Relaxed structures from a DFT study of Mo on Ti's site in Pb2ZrTiO6 (R3m)

They can include metastable forms and reference structures, such as a clean host or a free molecule. Learned potentials proposed many of the starting structures, and made any amorphous part.

A periodic cell (1 Mo, 36 O, 12 Pb, 5 Ti and 6 Zr atoms, charge -2, net moment 2 μB), relaxed in HSE06 with forces of up to 0.13 eV/Å left:
60
Lattice="5.7339 -6.621 -4.7477 -2.867 8.2762 -4.7477 5.7339 6.621 4.7477" pbc="T T T"
O 1.652 2.71 -7.817
O 4.287 2.415 -7.652
Pb 2.88 4.901 -7.131
Mo 2.818 1.644 -6.38
O 5.809 -1.69 -5.31
O 4.334 0.672 -5.28
O 2.865 3.436 -5.276
O 7.159 5.745 -5.332
O 1.403 5.803 -5.259
O 4.318 5.841 -5.28
Pb 2.807 -1.414 -4.777
Pb 5.701 3.256 -4.734
Pb 0.08 3.356 -4.748
Pb 2.943 8.269 -4.721
Zr 5.701 -0.045 -3.862
Zr 8.602 4.925 -3.906
Zr 2.912 4.984 -3.851
O 7.269 -0.852 -2.852
O 5.748 1.704 -2.904
O 1.41 4.04 -2.853
O 4.381 3.993 -2.861
O 7.111 3.99 -2.864
O 8.625 6.608 -2.886
O 2.825 6.744 -2.854
O 4.33 8.994 -2.892
O 1.58 9.091 -2.872
O 4.176 -0.877 -2.833
Pb 8.461 1.634 -2.46
Pb 2.859 1.721 -2.442
Pb -0.063 6.604 -2.403
Pb 5.955 6.925 -2.424
Ti 2.873 -1.665 -1.474
Ti 8.62 -1.651 -1.467
Ti -0.034 3.312 -1.517
Ti 5.718 3.357 -1.488
Ti 2.888 8.235 -1.472
O 2.82 -0.014 -0.554
O 8.634 -0.013 -0.572
O 1.37 2.405 -0.561
O 7.123 2.397 -0.601
O 4.269 2.462 -0.602
O 10.001 2.523 -0.644
O 4.335 7.448 -0.555
O 2.908 9.899 -0.577
O 5.737 4.856 -0.484
O 1.485 7.445 -0.533
O 4.321 12.352 -0.54
O 7.26 7.252 -0.265
Pb 0.109 0.183 -0.138
Pb 2.835 4.956 0.038
Zr 8.604 1.774 0.818
Zr 2.935 1.645 0.873
Zr 5.719 6.623 0.915
O 2.805 3.392 1.865
O 8.562 3.405 1.931
O 4.187 5.677 1.882
O 5.713 8.355 1.913
O 4.445 10.737 1.851
O 7.156 5.645 1.984
Pb 5.8 3.382 2.337

A periodic cell (1 Mo, 36 O, 12 Pb, 5 Ti and 6 Zr atoms, charge -4), relaxed in HSE06 with forces of up to 0.12 eV/Å left:
60
Lattice="5.7339 -6.621 -4.7477 -2.867 8.2762 -4.7477 5.7339 6.621 4.7477" pbc="T T T"
O 4.297 2.544 -7.419
Mo 2.876 1.751 -6.005
O 2.857 3.797 -5.512
O 5.96 -1.714 -5.281
O 4.266 0.267 -5.338
O 7.215 5.912 -5.278
O 1.414 6.004 -5.206
O 4.376 5.992 -5.191
Pb 5.292 3.132 -5.053
Pb 0.405 3.099 -5.029
Zr 5.735 -0.02 -3.859
Zr 8.591 4.864 -3.867
Zr 2.844 5.125 -3.877
Pb 2.867 1.807 -3.033
O 1.425 4.029 -2.912
O 4.302 4.023 -2.918
O 8.675 6.744 -2.926
O 4.215 9.147 -2.882
O 4.223 -0.852 -2.798
O 7.281 -0.812 -2.831
O 5.748 1.734 -2.837
O 2.894 6.78 -2.771
O 1.552 9.113 -2.84
O 7.253 9.162 -2.783
O 7.099 4.246 -2.693
O -1.368 4.257 -2.693
Pb 5.621 -3.256 -2.627
Pb -0.26 6.408 -2.487
Pb 8.59 1.552 -2.393
Pb 5.849 6.392 -2.414
Pb 2.95 11.527 -2.382
Ti 8.62 -1.678 -1.461
Ti 5.67 3.236 -1.495
Ti 0.057 3.256 -1.479
Ti 2.852 -1.582 -1.44
Ti 2.839 8.261 -1.436
O 8.681 0.085 -0.586
O 7.144 2.464 -0.565
O 5.502 4.9 -0.564
O 7.208 6.873 -0.619
O 2.87 9.972 -0.554
O 10.074 2.512 -0.543
O 1.468 7.527 -0.469
O 4.339 7.536 -0.536
O 4.269 12.465 -0.544
O 2.734 -0.055 -0.377
O 1.365 2.515 -0.403
O 4.388 2.468 -0.423
Pb 8.582 5.001 -0.119
Pb 5.714 0.127 0.047
Pb 2.852 4.896 0.011
Pb 2.895 14.783 0.03
Zr 2.834 1.627 0.857
Zr 8.637 1.682 0.896
Zr 5.727 6.595 0.887
O 2.856 3.452 1.924
O 7.216 5.696 1.907
O 4.193 5.79 1.875
O 5.738 8.356 1.907
O 8.668 3.362 2.015

A periodic cell (1 Mo, 36 O, 12 Pb, 5 Ti and 6 Zr atoms, charge -2, net moment 4 μB), relaxed in HSE06 with forces of up to 0.12 eV/Å left:
60
Lattice="5.7339 -6.621 -4.7477 -2.867 8.2762 -4.7477 5.7339 6.621 4.7477" pbc="T T T"
O 4.343 2.328 -7.671
Mo 2.868 1.66 -6.365
O 5.851 -1.694 -5.305
O 4.302 0.626 -5.263
O 7.149 5.545 -5.298
O 2.949 3.414 -5.248
O 1.311 5.744 -5.247
O 4.152 5.902 -5.246
Pb 5.697 3.419 -4.768
Pb 2.925 -1.579 -4.742
Pb 0.042 3.309 -4.74
Pb 2.94 8.21 -4.737
Zr 5.721 0.047 -3.859
Zr 8.593 4.939 -3.893
Zr 2.871 4.954 -3.856
O 7.312 -0.773 -2.936
O 7.146 3.955 -2.862
O 4.448 4.188 -2.856
O 2.728 6.735 -2.863
O 8.492 6.657 -2.912
O 4.308 8.917 -2.879
O 1.585 9.167 -2.863
O 7.275 9.168 -2.945
O 4.3 -0.989 -2.843
O 5.608 1.75 -2.844
O 1.397 3.958 -2.836
Pb 5.813 -3.236 -2.355
Pb 2.9 1.681 -2.424
Pb 8.625 1.699 -2.413
Pb -0.025 6.628 -2.396
Pb 5.723 6.69 -2.404
Ti 8.618 -1.604 -1.554
Ti 2.868 -1.67 -1.481
Ti 0.009 3.33 -1.484
Ti 5.755 3.333 -1.485
Ti 2.852 8.269 -1.476
O 2.948 0.011 -0.606
O 8.696 0.072 -0.586
O 1.36 2.358 -0.582
O 7.105 2.428 -0.558
O 4.246 2.576 -0.592
O 9.98 2.584 -0.583
O 5.817 4.941 -0.576
O 4.192 7.31 -0.566
O 1.393 7.527 -0.579
O 3.022 9.872 -0.554
O 4.246 12.5 -0.588
O 6.995 7.509 -0.549
Pb 0.003 0.061 -0.07
Pb 2.872 5.012 -0.007
Zr 2.915 1.653 0.846
Zr 8.583 1.704 0.868
Zr 5.765 6.631 0.862
O 2.729 3.376 1.871
O 8.507 3.427 1.894
O 4.351 5.574 1.851
O 7.325 5.846 1.86
O 5.579 8.346 1.888
O 4.458 10.786 1.871
Pb 5.673 3.369 2.336

A periodic cell (1 Mo, 36 O, 12 Pb, 5 Ti and 6 Zr atoms, charge +2), relaxed in DD-RSH-CAM with forces of up to 0.29 eV/Å left:
60
Lattice="5.7339 -6.621 -4.7477 -2.867 8.2762 -4.7477 5.7339 6.621 4.7477" pbc="T T T"
O 4.192 2.418 -7.617
Mo 2.867 1.655 -6.257
O 4.23 0.878 -5.365
O 2.866 3.228 -5.364
O 5.738 -1.654 -5.336
O 1.427 5.801 -5.339
O 4.305 5.785 -5.326
O 7.152 5.789 -5.302
Pb 5.828 3.377 -4.722
Zr 5.785 0.018 -3.858
Zr 2.866 4.981 -3.888
Zr 8.606 5.008 -3.839
O 4.253 -0.907 -2.902
O 7.207 -0.924 -2.865
O 5.715 1.764 -2.877
O 1.33 4.134 -2.893
O 4.397 4.147 -2.887
O 7.097 4.09 -2.874
O 2.858 6.69 -2.873
O 8.608 6.761 -2.857
O 1.515 9.036 -2.871
O 4.209 9.048 -2.867
O 7.282 9.038 -2.859
Pb 5.745 -3.066 -2.482
Pb 0.206 6.54 -2.45
Pb 2.862 1.63 -2.363
Pb 8.631 1.715 -2.378
Pb 5.551 6.499 -2.449
Ti 2.86 -1.655 -1.488
Ti 8.621 -1.652 -1.46
Ti 0.01 3.314 -1.486
Ti 5.736 3.291 -1.478
Ti 2.879 8.311 -1.469
O 2.852 -0.002 -0.592
O 8.603 -0.01 -0.567
O 1.42 2.477 -0.576
O 4.306 2.483 -0.567
O 7.157 2.49 -0.56
O 10.05 2.478 -0.571
O 5.721 4.97 -0.583
O 1.432 7.456 -0.581
O 4.304 7.455 -0.582
O 7.251 7.488 -0.616
O 2.869 9.928 -0.557
O 4.311 12.419 -0.569
Pb 0.02 0.056 -0.063
Pb 5.741 0.052 0.005
Pb 2.877 4.915 0.011
Pb 8.595 4.883 0.035
Pb 5.65 9.953 0.028
Zr 8.61 1.624 0.909
Zr 2.874 1.653 0.913
Zr 5.689 6.595 0.907
O 2.875 3.405 1.869
O 8.58 3.397 1.859
O 4.212 5.742 1.895
O 7.244 5.749 1.86
O 5.746 8.366 1.86
O 4.365 10.689 1.867
Pb 5.758 3.326 2.353

A periodic cell (1 Mo, 36 O, 12 Pb, 5 Ti and 6 Zr atoms, charge +1, net moment 1 μB), relaxed in DD-RSH-CAM with forces of up to 0.24 eV/Å left:
60
Lattice="5.7339 -6.621 -4.7477 -2.867 8.2762 -4.7477 5.7339 6.621 4.7477" pbc="T T T"
O 4.213 2.433 -7.639
Mo 2.85 1.646 -6.284
O 5.738 -1.672 -5.323
O 4.405 0.905 -5.332
O 2.985 3.341 -5.315
O 1.435 5.83 -5.318
O 4.322 5.821 -5.311
O 7.172 5.817 -5.313
Pb 5.692 3.318 -4.741
Pb 2.909 8.259 -4.732
Zr 2.817 4.924 -3.89
Zr 8.571 4.99 -3.858
Zr 5.72 0.029 -3.849
O 4.211 -0.86 -2.881
O 7.21 -0.917 -2.874
O 5.749 1.775 -2.856
O 1.335 4.103 -2.865
O 7.116 4.086 -2.863
O 4.423 4.177 -2.869
O 2.97 6.696 -2.884
O 8.696 6.73 -2.87
O 1.506 9.002 -2.864
O 4.209 9.091 -2.883
O 7.291 9.099 -2.859
Pb 5.469 6.445 -2.498
Pb 5.824 -3.19 -2.427
Pb 2.758 1.564 -2.403
Pb 8.562 1.76 -2.392
Pb 0.04 6.619 -2.387
Ti 2.876 -1.671 -1.493
Ti 8.615 -1.634 -1.465
Ti -0.003 3.316 -1.491
Ti 5.714 3.291 -1.475
Ti 2.867 8.288 -1.48
O 2.819 0.003 -0.6
O 8.587 -0.001 -0.559
O 1.411 2.474 -0.578
O 7.174 2.518 -0.566
O 10.042 2.474 -0.586
O 5.743 4.981 -0.583
O 1.496 7.418 -0.567
O 4.341 7.481 -0.59
O 7.321 7.503 -0.569
O 2.899 9.924 -0.577
O 4.321 12.405 -0.591
O 4.323 2.488 -0.549
Pb 0.042 0.048 -0.066
Pb 2.783 4.94 0.02
Pb 8.568 4.894 0.025
Pb 5.614 9.928 0.02
Zr 8.618 1.639 0.898
Zr 2.901 1.653 0.883
Zr 5.647 6.574 0.89
O 7.234 5.77 1.847
O 5.78 8.351 1.845
O 4.361 10.665 1.849
O 2.842 3.39 1.873
O 8.579 3.423 1.857
O 4.192 5.738 1.892
Pb 5.776 3.302 2.36

A periodic cell (1 Mo, 36 O, 12 Pb, 5 Ti and 6 Zr atoms, net moment 2 μB), relaxed in DD-RSH-CAM with forces of up to 0.18 eV/Å left:
60
Lattice="5.7339 -6.621 -4.7477 -2.867 8.2762 -4.7477 5.7339 6.621 4.7477" pbc="T T T"
O 4.26 2.433 -7.661
Mo 2.885 1.664 -6.307
O 5.715 -1.691 -5.289
O 4.284 0.768 -5.289
O 2.808 3.334 -5.297
O 1.405 5.81 -5.308
O 4.287 5.806 -5.302
O 7.138 5.777 -5.31
Pb 2.924 -1.623 -4.71
Pb 0.037 3.299 -4.703
Pb 5.764 3.357 -4.715
Pb 2.919 8.259 -4.711
Zr 5.756 0.016 -3.861
Zr 2.864 4.955 -3.864
Zr 8.618 4.97 -3.857
O 4.199 -0.898 -2.864
O 7.204 -0.924 -2.855
O 5.662 1.75 -2.867
O 1.308 4.073 -2.854
O 4.34 4.06 -2.882
O 7.048 4.084 -2.867
O 2.802 6.702 -2.87
O 8.535 6.707 -2.862
O 1.492 9.008 -2.868
O 4.202 9.024 -2.854
O 7.224 9.023 -2.87
Pb 5.853 -3.176 -2.403
Pb 3.005 1.703 -2.415
Pb 8.775 1.712 -2.41
Pb 5.776 6.616 -2.36
Pb 0.153 6.727 -2.411
Ti 2.887 -1.646 -1.474
Ti 8.641 -1.629 -1.47
Ti 0.037 3.34 -1.47
Ti 5.78 3.303 -1.473
Ti 2.9 8.295 -1.472
O 2.839 -0.017 -0.582
O 8.592 -0.016 -0.56
O 1.391 2.455 -0.57
O 4.284 2.462 -0.591
O 10.026 2.46 -0.556
O 5.668 4.925 -0.56
O 1.42 7.439 -0.56
O 4.236 7.42 -0.551
O 2.854 9.91 -0.556
O 4.286 12.405 -0.554
O 7.131 2.482 -0.546
O 7.07 7.394 -0.505
Pb 0.102 0.092 -0.056
Pb 2.916 5.003 0.036
Zr 2.919 1.687 0.879
Zr 8.608 1.664 0.887
Zr 5.763 6.616 0.897
O 2.833 3.407 1.874
O 8.56 3.387 1.886
O 4.176 5.736 1.898
O 7.201 5.679 1.906
O 5.636 8.349 1.894
O 4.331 10.668 1.896
Pb 5.839 3.381 2.358

A periodic cell (1 Mo, 36 O, 12 Pb, 5 Ti and 6 Zr atoms, charge -1, net moment 3 μB), relaxed in DD-RSH-CAM with forces of up to 0.12 eV/Å left:
60
Lattice="5.7339 -6.621 -4.7477 -2.867 8.2762 -4.7477 5.7339 6.621 4.7477" pbc="T T T"
O 4.258 2.453 -7.677
Pb 2.898 4.987 -7.075
Mo 2.865 1.655 -6.34
O 5.739 -1.701 -5.287
O 4.421 0.768 -5.257
O 2.834 3.446 -5.254
O 4.306 5.833 -5.297
O 7.161 5.793 -5.336
O 1.413 5.857 -5.289
Pb 2.91 -1.582 -4.702
Pb 0.058 3.282 -4.703
Pb 5.678 3.308 -4.703
Pb 2.893 8.242 -4.704
Zr 8.602 4.928 -3.874
Zr 5.745 0.015 -3.834
Zr 2.861 4.956 -3.833
O 4.201 -0.86 -2.856
O 7.256 -0.91 -2.858
O 5.719 1.759 -2.858
O 4.363 4.074 -2.861
O 7.055 4.087 -2.875
O 2.873 6.743 -2.865
O 8.608 6.656 -2.913
O 1.489 9.015 -2.873
O 4.199 9.073 -2.88
O 7.191 9.057 -2.915
O 1.321 4.079 -2.848
Pb 2.93 1.667 -2.384
Pb 8.729 1.684 -2.398
Pb 5.763 6.623 -2.347
Pb 0 6.698 -2.34
Ti 2.872 -1.655 -1.468
Ti 8.609 -1.632 -1.478
Ti 0.023 3.335 -1.466
Ti 5.77 3.31 -1.48
Ti 2.879 8.263 -1.483
O 2.827 0 -0.6
O 8.596 0.001 -0.583
O 1.42 2.468 -0.594
O 4.304 2.451 -0.598
O 7.155 2.505 -0.567
O 10.035 2.465 -0.585
O 5.679 4.925 -0.561
O 1.476 7.419 -0.555
O 4.263 7.441 -0.564
O 2.851 9.918 -0.588
O 4.303 12.391 -0.581
O 7.065 7.367 -0.504
Pb 0.025 0.026 -0.014
Pb 2.87 4.997 0.05
Zr 2.907 1.679 0.873
Zr 8.588 1.687 0.878
Zr 5.755 6.609 0.896
O 2.869 3.402 1.872
O 8.61 3.419 1.878
O 4.186 5.748 1.884
O 7.224 5.696 1.895
O 5.68 8.354 1.881
O 4.354 10.658 1.877
Pb 5.764 3.326 2.379

A periodic cell (1 Mo, 36 O, 12 Pb, 5 Ti and 6 Zr atoms, charge -2), relaxed in DD-RSH-CAM with forces of up to 0.16 eV/Å left:
60
Lattice="5.7339 -6.621 -4.7477 -2.867 8.2762 -4.7477 5.7339 6.621 4.7477" pbc="T T T"
O 4.243 2.473 -7.681
Pb 2.893 4.901 -7.096
Mo 2.829 1.637 -6.38
O 5.778 -1.702 -5.31
O 2.835 3.432 -5.259
O 1.415 5.838 -5.268
O 4.324 5.814 -5.3
O 7.17 5.781 -5.342
O 4.359 0.664 -5.25
Pb 2.835 -1.42 -4.745
Pb 0.067 3.334 -4.709
Pb 5.684 3.254 -4.717
Pb 2.942 8.278 -4.697
Zr 5.714 -0.038 -3.853
Zr 8.609 4.928 -3.91
Zr 2.902 4.972 -3.851
O 7.259 9.207 -3.007
O 7.264 -0.91 -2.866
O 5.789 1.718 -2.908
O 4.39 4.021 -2.873
O 1.361 4.099 -2.862
O 7.086 4.051 -2.878
O 8.644 6.625 -2.909
O 2.891 6.748 -2.865
O 1.544 9.041 -2.886
O 4.267 9.057 -2.901
O 4.186 -0.871 -2.831
Pb 2.86 1.67 -2.399
Pb 8.498 1.673 -2.42
Pb 5.994 6.882 -2.352
Pb -0.027 6.619 -2.342
Ti 2.88 -1.681 -1.487
Ti 8.612 -1.643 -1.482
Ti -0.01 3.311 -1.509
Ti 5.716 3.366 -1.501
Ti 2.904 8.237 -1.494
O 2.801 -0.001 -0.591
O 8.591 -0.004 -0.599
O 4.3 2.447 -0.621
O 1.421 2.457 -0.599
O 7.147 2.459 -0.622
O 10.04 2.482 -0.627
O 1.5 7.419 -0.562
O 4.353 7.492 -0.569
O 2.871 9.9 -0.602
O 4.32 12.357 -0.563
O 5.7 4.882 -0.515
O 7.211 7.231 -0.321
Pb 0.071 0.106 -0.062
Pb 2.854 4.945 0.051
Zr 8.604 1.77 0.827
Zr 2.913 1.64 0.865
Zr 5.723 6.618 0.92
O 2.856 3.389 1.855
O 8.601 3.419 1.931
O 4.178 5.701 1.879
O 5.756 8.362 1.902
O 4.408 10.685 1.853
O 7.176 5.652 1.951
Pb 5.773 3.346 2.358

A periodic cell (1 Mo, 36 O, 12 Pb, 5 Ti and 6 Zr atoms, charge -2, net moment 2 μB), relaxed in DD-RSH-CAM with forces of up to 0.13 eV/Å left:
60
Lattice="5.7339 -6.621 -4.7477 -2.867 8.2762 -4.7477 5.7339 6.621 4.7477" pbc="T T T"
O 4.251 2.498 -7.67
Pb 2.951 4.966 -7.071
Mo 2.885 1.653 -6.342
O 5.754 -1.677 -5.333
O 4.454 0.783 -5.29
O 2.92 3.429 -5.252
O 1.468 5.8 -5.277
O 4.307 5.844 -5.326
O 7.115 5.76 -5.315
Pb -2.663 8.21 -4.785
Pb 2.853 -1.582 -4.718
Pb 5.683 3.304 -4.708
Pb 0.057 3.353 -4.691
Pb 2.924 8.215 -4.713
Zr 5.739 0.008 -3.868
Zr 8.603 4.933 -3.88
Zr 2.874 4.95 -3.843
O 7.283 -0.872 -2.893
O 4.22 -0.831 -2.9
O 5.76 1.752 -2.88
O 7.084 4.05 -2.866
O 1.337 4.117 -2.863
O 4.42 4.099 -2.857
O 2.9 6.736 -2.888
O 8.624 6.661 -2.909
O 1.523 9.026 -2.86
O 4.216 9.039 -2.9
O 7.173 9.042 -2.869
Pb 8.539 1.667 -2.388
Pb 5.76 6.678 -2.357
Pb 2.878 1.6 -2.348
Pb 0.038 6.601 -2.348
Ti 2.92 -1.692 -1.543
Ti 8.636 -1.657 -1.493
Ti 0 3.294 -1.465
Ti 5.744 3.336 -1.489
Ti 2.88 8.285 -1.493
O 8.569 0.003 -0.614
O 2.751 0.123 -0.552
O 1.428 2.533 -0.576
O 4.313 2.491 -0.586
O 7.167 2.469 -0.611
O 10.043 2.474 -0.59
O 1.498 7.401 -0.59
O 4.301 7.436 -0.576
O 2.865 9.879 -0.573
O 4.174 12.378 -0.557
O 5.732 4.919 -0.548
O 7.104 7.332 -0.506
Pb 2.848 4.963 0.043
Zr 8.628 1.647 0.853
Zr 2.942 1.66 0.877
Zr 5.731 6.65 0.884
O 8.53 3.385 1.817
O 2.826 3.425 1.871
O 4.232 5.707 1.888
O 7.217 5.717 1.881
O 5.767 8.377 1.892
O 4.386 10.673 1.853
Pb 5.846 3.379 2.36

A periodic cell (1 Mo, 36 O, 12 Pb, 5 Ti and 6 Zr atoms, charge -4), relaxed in DD-RSH-CAM with forces of up to 0.12 eV/Å left:
60
Lattice="5.7339 -6.621 -4.7477 -2.867 8.2762 -4.7477 5.7339 6.621 4.7477" pbc="T T T"
O 4.314 2.668 -7.487
Mo 3.023 1.706 -6.043
O 2.83 3.724 -5.428
O 5.945 -1.757 -5.296
O 4.239 0.118 -5.34
O 7.26 5.913 -5.331
O 1.43 5.946 -5.243
O 4.376 5.977 -5.225
Pb 5.36 3.095 -5.09
Pb 0.002 3.4 -4.763
Pb 8.584 8.229 -4.65
Zr 5.729 -0.039 -3.855
Zr 8.459 4.879 -3.888
Zr 2.868 5.092 -3.881
Pb 2.974 1.81 -3.096
O 1.391 4.048 -2.934
O 4.291 4.002 -2.891
O 8.678 6.699 -2.932
O 4.263 9.065 -2.892
O 4.184 -0.845 -2.808
O 7.267 -0.835 -2.842
O 5.708 1.697 -2.81
O 2.882 6.78 -2.782
O 1.579 9.133 -2.837
O 7.302 9.097 -2.836
O 7.122 4.15 -2.668
Pb 5.603 -3.331 -2.51
Pb -0.328 6.419 -2.486
Pb 8.623 1.624 -2.337
Pb 5.757 6.573 -2.286
Ti 8.591 -1.661 -1.5
Ti 5.687 3.247 -1.518
Ti 2.787 8.254 -1.475
Ti 2.873 -1.563 -1.422
Ti 0.111 3.269 -1.442
O 8.704 0.054 -0.602
O 7.148 2.411 -0.553
O 10.073 2.488 -0.589
O 5.538 4.904 -0.568
O 4.296 7.47 -0.564
O 2.963 9.953 -0.562
O 4.353 12.377 -0.554
O 1.398 2.495 -0.459
O 7.164 7.008 -0.524
O 1.406 7.555 -0.495
O 2.791 -0.077 -0.361
O 4.41 2.475 -0.436
Pb 8.509 5.022 -0.056
Pb 5.756 0.148 0.041
Pb 2.945 4.935 0.019
Zr 2.876 1.664 0.815
Zr 8.642 1.671 0.917
Zr 5.735 6.636 0.93
O 2.923 3.482 1.884
O 7.179 5.656 1.944
O 4.184 5.798 1.864
O 5.71 8.398 1.851
O 4.402 10.836 1.858
O 8.701 3.321 2.005
Pb 5.798 3.337 2.381

A periodic cell (1 Mo, 36 O, 12 Pb, 5 Ti and 6 Zr atoms, charge -4, net moment 2 μB), relaxed in DD-RSH-CAM with forces of up to 0.12 eV/Å left:
60
Lattice="5.7339 -6.621 -4.7477 -2.867 8.2762 -4.7477 5.7339 6.621 4.7477" pbc="T T T"
O 1.626 2.508 -7.621
O 4.402 2.537 -7.451
Mo 3.015 1.734 -6.093
O 4.309 0.277 -5.376
O 2.566 3.645 -5.396
O 5.872 -1.753 -5.31
O 7.264 5.874 -5.33
O 1.449 5.994 -5.287
O 4.385 5.826 -5.245
Pb 5.366 3.113 -5.077
Pb 2.839 -1.573 -4.763
Pb 8.582 8.214 -4.659
Zr 5.814 -0.12 -3.887
Zr 8.449 4.902 -3.876
Zr 2.803 5.101 -3.891
Pb 3.079 1.798 -3.111
O 4.226 4.021 -2.95
O 4.189 -0.872 -2.892
O 5.637 1.65 -2.944
O 1.337 4.098 -2.89
O 8.703 6.702 -2.918
O 1.629 9.141 -2.855
O 4.297 9.051 -2.851
O 7.288 -0.843 -2.766
O 2.91 6.763 -2.765
O 7.106 4.156 -2.688
Pb 5.473 -3.334 -2.461
Pb -0.238 6.34 -2.497
Pb 2.854 11.57 -2.361
Pb 8.594 1.595 -2.31
Pb 5.717 6.633 -2.235
Ti 5.664 3.268 -1.621
Ti 8.574 -1.687 -1.485
Ti 2.798 8.245 -1.47
Ti 2.85 -1.551 -1.436
Ti 0.113 3.222 -1.44
O 8.725 -0.019 -0.551
O 10.068 2.481 -0.586
O 2.953 9.971 -0.565
O 4.365 12.393 -0.568
O 7.227 2.311 -0.524
O 5.517 5.069 -0.498
O 7.119 7.278 -0.456
O 1.421 7.537 -0.517
O 4.275 7.539 -0.517
O 2.813 -0.054 -0.416
O 1.381 2.475 -0.428
O 4.368 2.51 -0.413
Pb 5.785 0.244 0.017
Pb 3.118 4.853 -0.006
Pb 5.611 9.969 0.015
Zr 2.888 1.651 0.817
Zr 8.629 1.661 0.898
Zr 5.747 6.63 0.952
O 2.975 3.451 1.894
O 7.229 5.672 1.92
O 4.202 5.786 1.904
O 5.698 8.424 1.889
O 4.374 10.83 1.858
O 8.744 3.35 1.953

A periodic cell (1 Mo, 36 O, 12 Pb, 5 Ti and 6 Zr atoms, charge -2, net moment 4 μB), relaxed in DD-RSH-CAM with forces of up to 0.13 eV/Å left:
60
Lattice="5.7339 -6.621 -4.7477 -2.867 8.2762 -4.7477 5.7339 6.621 4.7477" pbc="T T T"
O 4.289 2.409 -7.69
Pb 2.932 5.022 -7.063
Mo 2.866 1.66 -6.364
O 5.781 -1.694 -5.322
O 4.366 0.698 -5.282
O 2.856 3.426 -5.263
O 7.197 5.615 -5.31
O 1.359 5.813 -5.275
O 4.183 5.837 -5.25
Pb 2.925 -1.587 -4.707
Pb 0.037 3.298 -4.71
Pb 5.715 3.43 -4.723
Pb 2.943 8.186 -4.713
Zr 2.87 4.944 -3.85
Zr 8.598 4.946 -3.89
Zr 5.726 0.054 -3.849
O 7.233 9.101 -2.951
O 4.247 -0.905 -2.86
O 7.267 -0.846 -2.938
O 5.701 1.763 -2.855
O 7.1 4.033 -2.879
O 4.403 4.114 -2.863
O 2.811 6.733 -2.875
O 8.586 6.667 -2.927
O 4.264 8.985 -2.889
O 1.547 9.092 -2.871
O 1.345 4.033 -2.849
Pb 2.894 1.664 -2.385
Pb 8.631 1.702 -2.375
Pb -0.028 6.63 -2.353
Pb 5.723 6.68 -2.369
Ti 8.608 -1.602 -1.551
Ti 2.868 -1.674 -1.484
Ti 0.013 3.331 -1.489
Ti 5.75 3.327 -1.488
Ti 2.855 8.267 -1.482
O 2.87 0.014 -0.618
O 8.612 0.086 -0.599
O 1.405 2.419 -0.607
O 4.282 2.508 -0.602
O 7.154 2.505 -0.575
O 10.021 2.514 -0.598
O 5.737 4.942 -0.595
O 4.235 7.369 -0.587
O 7.032 7.427 -0.557
O 1.436 7.455 -0.588
O 2.941 9.877 -0.571
O 4.29 12.432 -0.601
Pb 0.012 0.067 -0.026
Pb 2.865 5.018 0.033
Zr 2.92 1.658 0.856
Zr 8.579 1.694 0.871
Zr 5.764 6.626 0.869
O 4.301 5.647 1.841
O 2.814 3.382 1.861
O 8.593 3.436 1.873
O 7.278 5.767 1.857
O 5.665 8.353 1.869
O 4.415 10.715 1.863
Pb 5.662 3.368 2.375

A periodic cell (36 O, 12 Pb, 6 Ti and 6 Zr atoms), relaxed in HSE06 with forces of up to 0.13 eV/Å left:
60
Lattice="5.7339 -6.621 -4.7477 -2.867 8.2762 -4.7477 5.7339 6.621 4.7477" pbc="T T T"
O 4.218 2.443 -7.597
Ti 2.869 1.656 -6.225
O 5.741 -1.65 -5.309
O 4.299 0.834 -5.306
O 2.859 3.306 -5.314
O 1.428 5.791 -5.3
O 4.323 5.778 -5.295
O 7.17 5.817 -5.298
Pb 2.866 -1.664 -4.715
Pb 0.001 3.301 -4.731
Pb 5.723 3.292 -4.727
Zr 5.727 -0.013 -3.846
Zr 8.6 4.934 -3.848
Zr 2.865 4.981 -3.849
O 4.216 -0.883 -2.857
O 7.252 -0.855 -2.854
O 5.752 1.751 -2.862
O 1.374 4.069 -2.865
O 4.357 4.053 -2.865
O 7.059 4.122 -2.857
O 8.628 6.715 -2.872
O 7.253 9.042 -2.855
O 1.516 9.058 -2.858
O 4.215 9.077 -2.869
O 2.886 6.721 -2.842
Pb 5.702 -3.342 -2.398
Pb 8.595 1.534 -2.415
Pb 2.867 1.75 -2.398
Pb -0.061 6.582 -2.398
Pb 5.754 6.599 -2.391
Pb 2.93 11.537 -2.399
Ti 8.608 -1.699 -1.474
Ti 2.872 -1.639 -1.466
Ti -0.01 3.297 -1.47
Ti 5.749 3.3 -1.472
Ti 2.859 8.245 -1.467
O 8.603 0.004 -0.569
O 1.444 2.504 -0.562
O 4.313 2.473 -0.558
O 5.72 4.966 -0.564
O 7.183 7.44 -0.562
O 4.304 7.471 -0.554
O 2.875 9.941 -0.558
O 4.313 12.42 -0.556
O 2.854 -0.006 -0.546
O 7.151 2.489 -0.547
O 10.058 2.493 -0.547
O 1.458 7.462 -0.535
Pb 5.738 0.034 0.024
Pb 2.858 4.951 0.013
Pb 2.875 14.85 0.004
Zr 2.865 1.645 0.905
Zr 8.617 1.639 0.89
Zr 5.74 6.611 0.901
O 2.868 3.419 1.89
O 8.611 3.397 1.882
O 7.245 5.727 1.885
O 4.203 5.782 1.887
O 5.732 8.375 1.887
O 4.411 10.744 1.891
